Calculated properties

* Ru<sub>2</sub>Co<sub>2</sub>Ni (P2/m): HSE magnetic moment 1.33 μB/atom
* Fe2PtPd (P4/mmm), +1.6% biaxial strain in the (001) plane: vdW-DF magnetic moment 1.69 μB/atom
* MnFeNiGa (Imm2): r²SCAN+rVV10 magnetic moment 1.03 μB/atom [lab value: MnFeNiGa (F-43m): saturation moment per atom 0.8625 μB (5 K, SQUID magnetometry)]
* BaSr<sub>2</sub>CoSi<sub>2</sub>O<sub>8</sub> (P-3m1): PBEsol+U magnetic moment 0.21 μB/atom
* TiFe<sub>4</sub>Pd (F-43m), in the ZrFe<sub>4</sub>Pd lattice: r²SCAN (remark: doubtful) magnetic moment 1.57 μB/atom
* EuAg<sub>2</sub>Zn<sub>2</sub> (I4/mmm), in the CaAg<sub>2</sub>Zn<sub>2</sub> lattice: LDA+U+SOC magnetic moment 1.43 μB/atom
* MoSeTe (P-3m1), in the ZrSeTe lattice: LDA+SOC magnetic moment 0.00 μB/atom
* CsVS<sub>2</sub> (C2/c), in the CsVSe<sub>2</sub> lattice: r²SCAN magnetic moment 0.50 μB/atom